Crystal	Space group	Case	Theory	Remark	Result	measured
hexagonal ordered Si0.5Sn0.5	#186	-	GGA-PBEsol	-	atomic volume 26.9 Å^3/atom	-
VCl3	-	sheet, on the lattice of TiCl3	HSEsol	-	calculated energy band gap 2.38 eV	-
rhombohedral V2Mn3CoSi2	#160	-	r²SCAN	-	E_form -0.44 eV/atom	-
zircon-type ScPO4	I41/amd	+2.4% uniaxial strain along [100]	MACE-MPA-0 (machine-learned potential)	-	E_strain 3.396 meV/atom; uniaxial stress σ (positive in tension) 3.956 GPa	-
monoclinic Sc2In2P3F3	#5	+3% uniaxial deformation along [010]	HSE06	-	calculated minimum direct energy gap 1.434 eV; E_strain 2.531 meV/atom; uniaxial stress σ (positive in tension) 1.437 GPa	-
tetragonal Sr2CrTaO6	#87	-	LDA+U	not the ground state	largest on-site spin moment 2.766 μB	-
full-Heusler FeCo2Ga	-	biaxial ε∥ = -1.6%, (001) plane	GGA-PBEsol	-	calculated energy band gap 0.00 eV	unstrained FeCo2Ga (Fm-3m): band gap = 0 eV (metallic, no gap)
tetragonal Mn4CoPtNi4	#83	biaxial ε∥ = +1%, (001) plane	GGA-PBEsol	not the ground state	atomic volume 11.7 Å^3/atom	-
cubic Cr3Os	#223	-	GAM	doubtful: the average over energy may be far from the value at the Fermi level itself, and can even change the other way	density of states N(E) averaged over approximately EF ± 0.2 eV 1.399 states/eV per atom	-
Al2TiO5	Pnnm	+2% biaxial strain in the (010) plane	HSE06	doubtful: two programs disagree under PBEsol	E_strain 7.796 meV/atom	-
alpha-quartz GeO2	P3121	-3% uniaxial strain along [0001], other dimensions held	HSE06	-	mean nearest-neighbor separation 1.733 Å; min. O–1NN distance 1.733 Å; maximum distance from O to its first-shell neighbors 1.739 Å	-
monoclinic Hf3Zr2CrN6	#10	+2% uniaxial deformation along [100]	GGA-PBEsol	-	cell length a 5.543 Å; b-axis length 3.147 Å; lattice parameter c 7.657 Å; mass density 10.62 g/cm^3; mean nearest-neighbor separation 2.194 Å; min. N–1NN distance 2.141 Å	-
PbMo6C3Ge4	R3m	-	GGA-PBEsol	-	atomic volume 15.2 Å^3/atom	-
tetragonal DyCuOSe	#129	-	GGA-PBEsol	-	density of states N(E) averaged over approximately EF ± 0.2 eV 1.932 states/eV per atom; spin polarization around the Fermi energy -97.96 %; largest on-site spin moment 4.750 μB	-
monoclinic C10H10Br2N2Pd	#12	-3% (100) biaxial strain, out-of-plane dimension fixed	HSE06	-	calculated minimum direct energy gap 3.615 eV	-
monoclinic Ta6CoC3S6	#12	-	MACE-MPA-0 (machine-learned potential)	-	E_form -0.88 eV/atom	-